Computed values

Crystal, Space group, System, Functional, Remark, Result, experiment
Zn4SeS3, No. 215, -, HSE06@PBE, -, computed Eg 3.0 eV, -
alpha-lead(IV) oxide, -, "(100) slab, 10.1-Å-thick slab", PBE, doubtful: it includes the strain energy of another functional's geometry, E_surf 1.1 J/m^2, -
TaMo4, No. 69, "(010) slab, 9.1-Å-thick slab", PW91, doubtful: it includes the strain energy of another functional's geometry, E_surf 2.8 J/m^2, -
4H diamond (carbon), -, -, MEAM (force field), -, volume 6 Å³ per atom, "C (Fd-3m): volume = 5.67 Å³/atom (313 K, diffraction)"
Si2CGe, No. 115, "P substituting for C, 1/8 substitution", PBEsol, -, substitution energy E_sub -1.2 eV, -
NbWMo2S8, No. 25, "neutral W antisite on the Mo site (site 2 of 2), 24-atom supercell, referenced to the pure elements", rev-vdW-DF2, -, E_f 0.0 eV, -
InAuNiSn, No. 156, -, PET-OMat-S (machine-learned potential), -, volume 20 Å³ per atom, -
Sc5InN6, C2/m, "S substituting for N (next to 1 In and 5 Sc), 1 in 12", PET-OMAD-S (machine-learned potential), -, substitution energy E_sub 1.2 eV, -
body-centered cubic tungsten, -, -, PBE, -, bulk elastic modulus 304 GPa, "bulk modulus = 323.2 GPa (298 K, isothermal)"
Al4AsSb3, No. 160, "(11-20) slab, 4.3-Å-thick slab", r²SCAN, -, E_vac − E_VBM 5.5 eV, -
zinc-blende GaAs, F-43m, "(110) surface, 16.3 Å film", r2SCAN+D3(BJ)+SOC, -, CBM depth below vacuum 4.1 eV, "electron affinity = 4.07 eV (single crystal, (110) face, photoelectric threshold minus gap)"
L12 AuAg3, -, "(111) slab, 7.0-Å-thick slab", PBEsol, -, vacuum work function 4.8 eV, -
AlGaF6, No. 148, "neutral native Ga interstitial, 32-atom supercell, referenced to the pure elements", PBE, doubtful, E_f 4.3 eV, -
TaNb, Cmmm, -, r²SCAN, -, "near-Fermi-level density of states (DOS, window half-width ≈ 0.2 eV) 1.341 states/eV per atom; average Fermi velocity 5.546 10⁵ m/s", -
Sc3In2N5, C2/m, -, r²SCAN, -, ⟨ε∞⟩ 8.578, -
In2GaAl2As5, R3m, "(11-20) surface, 6.3 Å film", PBE, -, E_vac − E_VBM 5.1 eV, -
ZrSnS4, Imma, -, r²SCAN, -, volume 24 Å³ per atom, -
Al2PbGeI2, No. 156, "2D form, 2 layers thick", PBE+D3, doubtful, cleaving energy 0.3 J/m^2, -
alpha-CdSO4, Pmn21, "(100) surface, 9.8 Å film", HSE06@PBE, -, CBM depth below vacuum 4.1 eV, -
fcc lanthanum, No. 225, "(001) slab, 5.1-Å-thick slab", PBEsol, -, E_surf 0.9 J/m^2, -
W4S7Te, No. 156, "Br substituting for S (site 2 of 7), 1/21 substitution", PBE+D3(BJ), -, lattice constant a 3.196 angstrom; unit cell dimension c 24.88 angstrom; average nearest-neighbor distance at the 3-coordinate dopant site 2.660 angstrom; relative change in volume per atom 1.033 %, -
Ca3NAs, Pnma, "(001) surface, 6.7 Å film", PBEsol, -, CBM depth below vacuum 1.6 eV, -
wurtzite aluminum nitride, -, "neutral native Al interstitial, 48-atom simulation cell, N-rich chemical potentials", r2SCAN+D4, doubtful: it includes the strain energy of another functional's geometry, E_f 13.4 eV, -
NbFeSb, F-43m, "Zr substituting for Nb, 12.5% Zr", PBE, -, lattice constant a 5.977 angstrom; average nearest-neighbor distance at the 4-coordinate dopant site 2.647 angstrom; relative change in volume per atom 1.079 %, -